crystal  symmetry  theory  theoretical energy gap [eV]  expt.
hexagonal LiFeScS₃  P6₃22  r2SCAN meta-GGA  0.7  -
rhombohedral PtO₂  R3̄m  HSE06 hybrid DFT  3.0  PtO2 (P-3m1): band gap 1.8 eV (nanostructure, quoted from Jin et al.)
tetragonal Cs₂BaI₄  I4̄2d  HSE06 hybrid DFT  4.7  -
tetragonal KCo₂S₂  I4/mmm  DFT (PBE)  0.0  -
orthorhombic YPd₂Si  Pnma  DFT (PBE)  0.0  -
cubic Ge  Ia3̄  HSE06 hybrid DFT  0.0  -
monoclinic HfTiSe₄  P2/m  HSE06+D3  0.2  -
NaAsTe2  Cc  an optimally tuned hybrid with spin-orbit coupling  1.2  -